[PET-OMat-S (machine-learned potential)] NbRuCoNi in Pmmm: bulk modulus K = 215 GPa
[PET-MAD-S 1.6 (machine-learned potential)] YPb2 in P6/mmm: bulk modulus K = 56 GPa
[PET-OMAD-S (machine-learned potential)] ordered Na2Mg0.5Cd0.5 in I422, no. 97: bulk modulus K = 14 GPa
[PET-OMat-S (machine-learned potential)] C15 ZrMo2 in Fd-3m: bulk modulus K = 183 GPa [experiment: bulk modulus 200.4 GPa (longitudinal and transverse sound velocities)]
[r²SCAN] silicon: bulk modulus K = 98 GPa [experiment: bulk modulus 99 GPa (experimental reference value)]
[PBE] Ag1 Al1 Co1 Ti1 in P4mm, no. 99: bulk modulus K = 128 GPa
[PBE] Al3 Co1 in P4/mmm, no. 123: bulk modulus K = 105 GPa
[SevenNet-l3i5 (machine-learned potential)] Ag1 Co1 Cu4 in Pm, no. 6: bulk modulus K = 142 GPa
[PBE+U] GeSiO4 in F-43m: bulk modulus K = 126 GPa
[MACE-MPA-0 (machine-learned potential)] Ca2 Mg1 O6 Os1 in Fm-3m, no. 225: bulk modulus K = 132 GPa
[PBE] LuSbO4 in P21212: bulk modulus K = 150 GPa
[r²SCAN] rock-salt lithium bromide: bulk modulus K = 26 GPa [experiment: bulk modulus 24.3 GPa (isothermal, static compression)]
[PBEsol] In5NP3As in Imm2: bulk modulus K = 73 GPa
[SevenNet-l3i5 (machine-learned potential)] Al1 Ga5 N5 Sb1 in Cm, no. 8: bulk modulus K = 53 GPa
[CHGNet 0.3.0 (machine-learned potential)] germanium: bulk modulus K = 54 GPa [experiment: bulk modulus 75.8 GPa (diamond cubic)]
[PBEsol] Al2 Ga4 P3 Sb3 in Pm, no. 6: bulk modulus K = 64 GPa
[PBEsol+D3(BJ)] InAs in Pa-3: bulk modulus K = 61 GPa [experiment: InAs (cubic, F-43m): bulk modulus 58 GPa]
[SevenNet-l3i5 (machine-learned potential)] Ti3V3C4Si2 in P3m1: bulk modulus K = 200 GPa
[SevenNet-0+D3(BJ) (machine-learned potential)] N7 Sc6 Y1 in Immm, no. 71: bulk modulus K = 197 GPa
[SevenNet-0 (machine-learned potential)] Hf2 O8 Sn1 Ti1 in P2, no. 3: bulk modulus K = 181 GPa
[PET-MAD-S 1.6 (machine-learned potential)] Ga3Y2Sb5 in Imm2 (remark: doubtful: it relaxed to a cell whose proportions differ from the given one's by over 8%): bulk modulus K = 39 GPa
[PET-MAD-S 1.6 (machine-learned potential)] Ga1 Nb1 S4 in R-3m, no. 166: bulk modulus K = 82 GPa
[MACE-MPA-0 (machine-learned potential)] In1 Nb6 Sn1 in Pm-3, no. 200: bulk modulus K = 122 GPa
[PBEsol] hafnium germanate in P-42_1m, no. 113: bulk modulus K = 223 GPa [experiment: HfGeO4 (I41/a): bulk modulus 242 GPa]